Nb2WB6 (R-3m, No. 166) was studied in HISS (remark: doubtful: the cell and its end members may not have kept one structure), where its mixing enthalpy with respect to P6/mmm NbB2 and P6/mmm WB2 equals -4.066 meV atom⁻¹.

GdScO2 (R-3m) (on the lattice of LuScO2) was studied in PBEsol (remark: without LO-TO splitting), where its top zone-centre optical mode equals 666 cm⁻¹.

ZrNiSi2 (P4mm, No. 99) was studied in r2SCAN+rVV10, where its ΔHf equals -0.52 eV/atom.

Within r2SCAN+D3(BJ), MgAcGeBr (R-3m, No. 166) (remark: without LO-TO splitting) is found to have a top zone-centre optical mode of 281 cm⁻¹.

Within PBEsol, MgCuNi2C (P4/mmm, No. 123) (remark: without LO-TO splitting) is found to have a top zone-centre optical mode of 627 cm⁻¹.

Within rSCAN, WSi2C3 (Imm2, No. 44) (-0.75% [001] uniaxial strain) is found to have a density of electronic states g(E) within roughly 0.2 eV on either side of the Fermi level of 0.382 states/eV per atom.

Within PBEsol, Mg2CdZn2Te5 (R3m) is found to have a mean atomic volume of 31.3 Å^3/atom.

Within r2SCAN+rVV10, Ti2Co (I4/mmm, No. 139) is found to have a mean atomic volume of 14.3 Å^3/atom. Experimentally, Ti2Co (Fd-3m) has a volume of 12.70 Å³/atom (diffraction).